DFT results

[DFT (LDA)] TiCr5 (space group C2/m), -0.8% biaxial strain in the (010) plane: theoretical band gap = 0.00 eV
[hybrid DFT (HSE06)] NdCdMg₂ (space group Fm3̄m): theoretical band gap = 0.00 eV
[r2SCAN+D3(BJ)] gallium monosulfide (space group R3̄m): theoretical band gap = 1.98 eV [lab value: GaS (3-layer polytype, R-3m): band gap 2.55 eV (film, room-temperature photoluminescence)]
[DFT (r2SCAN)] Zn₂SrO₃ (space group Cmmm): theoretical band gap = 0.78 eV
[PBE0] OsVLiGe (space group F4̄3m), on the lattice of LiVOsSi: theoretical band gap = 1.56 eV
[DFT (r2SCAN)] SnNi₂Ta₂ (space group Cmmm): theoretical band gap = 0.00 eV
[rev-vdW-DF2] PbSn₂Ca₃Se₆ (space group C2/m): theoretical band gap = 0.16 eV
[optPBE-vdW] C₂HgN₂S₂ (space group C2/m): theoretical band gap = 2.07 eV
[DFT (PBEsol)] Pd₄La₂Mg₃Li (space group C222): theoretical band gap = 0.00 eV
[PBEsol+DMFT] BaCu2O3 (space group Cmmm): theoretical band gap = 1.07 eV
[mBJ] AlGa₃N₄ (space group P3m1), +1.2% biaxial strain in the (0001) plane: theoretical band gap = 3.39 eV [lab value: Al0.25Ga0.75N (alloy): optical gap 4.2 eV (film, nanostructure, 10 K, approximate absorption edge, waveguide layer in GaN quantum dot heterostructure, photoluminescence excitation)]
[MVS] Zn₅S₃Te₂ (space group C2): theoretical band gap = 2.86 eV